First-principles data

ScInN2 in P3m1
functional: DFT (PBEsol)
formation enthalpy: -0.9 eV atom⁻¹

LiBeP in P4/nmm
functional: rSCAN
mean atomic volume: 13 Å^3/atom
lab value: volume 13.15 Å³/atom (diffraction)

W2RhAl5 in P4/mmm
functional: DFT (PBE)
DOS within ~0.2 eV of EF: 0.634 states/eV per atom

vacancy-ordered double perovskite Cs2TeCl6 in Fm-3m
functional: PET-MAD-S 1.6 (machine-learned potential)
mean atomic volume: 33 Å^3/atom
lab value: volume 31.69 Å³/atom (diffraction)

rock-salt NaCl in Fm-3m, at 2 GPa
functional: DFT (PBEsol)
electron effective mass m*: 0.38 mₑ

3C-SiC
functional: WC
directional harmonic mean hole mass ⟨1/mh*⟩⁻¹: 0.495 mₑ
lab value: hole mass 0.45 m_e (3C)

zinc-blende GaAs, (001)-plane biaxial strain: +1.5%
functional: DFT (PBEsol)
Voigt–Reuss–Hill shear modulus: 42.12 GPa
Young's modulus (Voigt–Reuss–Hill average): 103.9 GPa
E_strain: 3.060 meV per atom
polycrystalline Poisson's ratio ν (Hill average): 0.233
aggregate compressional wave velocity VP: 4.819 km s⁻¹
lab value: unstrained GaAs (F-43m): shear modulus 46.6 GPa, Young's modulus 118 GPa, Poisson's ratio 0.24, longitudinal speed of sound 5.09 km/s (298 K)

RhTe in P63/mmc
functional: SevenNet-0 (machine-learned potential)
single-crystal elastic constant C44: 29.10 GPa
polycrystalline Poisson's ratio ν (Hill average): 0.409
aggregate compressional wave velocity VP: 4.033 km s⁻¹
polycrystalline transverse sound velocity: 1.583 km s⁻¹
elastic Debye temperature θD: 195.2 K

NbP in I41md
functional: DFT (PBEsol)
single-crystal elastic constant C44: 113.9 GPa
polycrystalline Poisson's ratio ν (Hill average): 0.259
aggregate compressional wave velocity VP: 7.368 km s⁻¹
polycrystalline transverse sound velocity: 4.205 km s⁻¹
elastic Debye temperature θD: 557.6 K
lab value: C44 109 GPa (tetragonal non-centrosymmetric, single crystal, 77 K, ultrasound pulse-echo)

wurtzite ZnO in P63mc
functional: DFT (PBEsol)
single-crystal elastic constant C33: 216.3 GPa
single-crystal elastic constant C44: 35.29 GPa
polycrystalline Poisson's ratio ν (Hill average): 0.377
aggregate compressional wave velocity VP: 5.903 km s⁻¹
polycrystalline transverse sound velocity: 2.624 km s⁻¹
elastic Debye temperature θD: 387.3 K
lab value: C33 210.9 GPa (single crystal, 300 K), C44 44.3 GPa (wurtzite), Poisson's ratio 0.358 (hexagonal, polycrystal, 293 K), longitudinal speed of sound 6.4 km/s (300 K), transverse speed of sound 2.84 km/s (293 K), Debye temperature 419 K (298 K, from elastic constants, sound velocities)

Zr2Ni in I4/mcm
functional: r2SCAN meta-GGA
mean atomic volume: 18 Å^3/atom
lab value: volume 18.32 Å³/atom (diffraction)

wurtzite AlN in P63mc, +1.2% uniaxial strain parallel to [1-100]
functional: r2SCAN meta-GGA
calculated smallest direct gap: 4.841 eV
lab value: unstrained AlN (2H, P63mc): band gap 6.2 eV (direct)